Computed values

According to DFT (r2SCAN), YbPdAs (space group P-62m) (remark: doubtful: the pseudopotential, basis or grid may have caused an error) has a mean atomic volume of 18.8 Å³ per atom.
At the hybrid DFT (HSE06) level, Sr3Ga3Ge2TaO14 (space group P321) shows a formation energy from the elements of -2.46 eV atom⁻¹.
According to DFT (PBEsol), TiInBr6 (space group R-3) has an elastic stiffness c33 of 51.18 GPa, an elastic stiffness c44 of 20.87 GPa, a Poisson's ratio (Hill) of 0.220, a longitudinal acoustic velocity (polycrystalline average) of 3.063 km s⁻¹, a transverse acoustic velocity v_T in polycrystalline form of 1.836 km s⁻¹ and a θ_D^el of 200.0 K.
According to PET-OMat-S (machine-learned potential), Mg2Ir4InGe3 (space group P-4m2) (remark: without LO-TO splitting) has a top zone-centre optical mode of 293 cm⁻¹.
At the r²SCAN+D3(BJ) level, CO2 (space group Pbcn) shows a CBM effective mass of 0.71 m_0.
At the DFT (PBEsol) level, monoclinic AgSbS2 (space group C2/c) shows a mean atomic volume of 22.2 Å³ per atom. In the lab, AgSbS2 (C2/c) shows a volume of 23.17 Å³/atom (diffraction).
According to DFT (PBEsol), Co6GaAl5 (space group Cmmm) (+1% equibiaxial strain in (001)) has a mean atomic volume of 11.4 Å³ per atom.
According to DFT (r2SCAN), Ni5GaP (space group P4/mmm) has a formation energy from the elements of -0.45 eV atom⁻¹.
According to DFT (r2SCAN), Ta3O8 (space group Pmma) (ε = +1.5% along [010], all other strain components zero) has a mean nearest-neighbour (NN) spacing of 1.958 angstrom, a shortest O nearest-neighbour distance of 1.893 angstrom and a longest O bond length in the first coordination shell of 2.121 angstrom.
According to MACE-MPA-0 (machine-learned potential), In4GaB2As7 (space group Imm2) (remark: without LO-TO splitting) has a top zone-centre optical mode of 434 cm⁻¹.
At the DFT (r2SCAN) level, V5MnOs4 (space group P4/mmm) shows a DOS near E_F (about ±0.2 eV) of 1.105 states/eV per atom.
At the PET-OMat-S (machine-learned potential) level, MnCo2In (space group Fm-3m) (in the unit cell of MnCo2Al) shows a bulk elastic modulus of 352 GPa.
According to WC, Hf3ZrO8 (space group P-4m2) has a computed bandgap energy of 4.38 eV.
At the GFN1-xTB (tight binding) level, Mo4S2Se5Te (space group P3m1) (remark: doubtful: it relaxed to a cell whose proportions differ from the given one's by over 8%) shows a computed minimum direct band gap of 0.506 eV.
According to DFT (PBEsol), Co2Ni (space group C2/m) has a computed bandgap energy of 0.00 eV.
According to DFT (r2SCAN), Ge7Si (space group P-4m2) (under uniaxial strain of +2% in the [100] direction) has a computed bandgap energy of 0.25 eV.
At the N12 level, SrZrTeO6 (space group P312) shows a static ε_r of 11.6.
At the MACE-MPA-0 (machine-learned potential) level, SrCa4O5 (space group C2/m) shows a bulk elastic modulus of 103 GPa.
At the hybrid DFT (HSE06) level, ZnWS4 (space group P2/c) shows a computed bandgap energy of 0.00 eV.
At the PET-OMat-S (machine-learned potential) level, BaYCu2Ge2 (space group P-3m1) shows a bulk elastic modulus of 62 GPa.
At the HSE06+D3 level, BF2 (space group P21/c) (at 0.5 GPa) shows a lattice parameter a of 4.706 angstrom, a cell length b of 6.409 angstrom, a c of 6.327 angstrom, a mass density of 2.069 g cm⁻³, a mean nearest-neighbour (NN) spacing of 1.322 angstrom and a shortest B nearest-neighbour distance of 1.319 angstrom. Measurements on BF2 (P21/c) find a = 4.826 Å (single crystal, single-crystal X-ray diffraction, on the paper's own axes). Measurements on BF2 (monoclinic, P21/c) at ambient pressure find a density of 1.92 g/cm³ (calculated from unit cell).
According to HLE16, RbKSrCr2O8 (space group R3m) (+1.5% biaxial strain in the (0001) plane) (remark: doubtful) has a harmonic mean of the directional hole effective masses of 4.578 m_0.
According to PET-OMAD-S (machine-learned potential), AgAl (space group Cmmm) has a mean atomic volume of 18.8 Å³ per atom. In the lab, AgAl (R-3m) shows a volume of 17.18 Å³/atom (diffraction).
According to DFT (r2SCAN), CsBaP (space group F-43m) has a mean atomic volume of 42.0 Å³ per atom.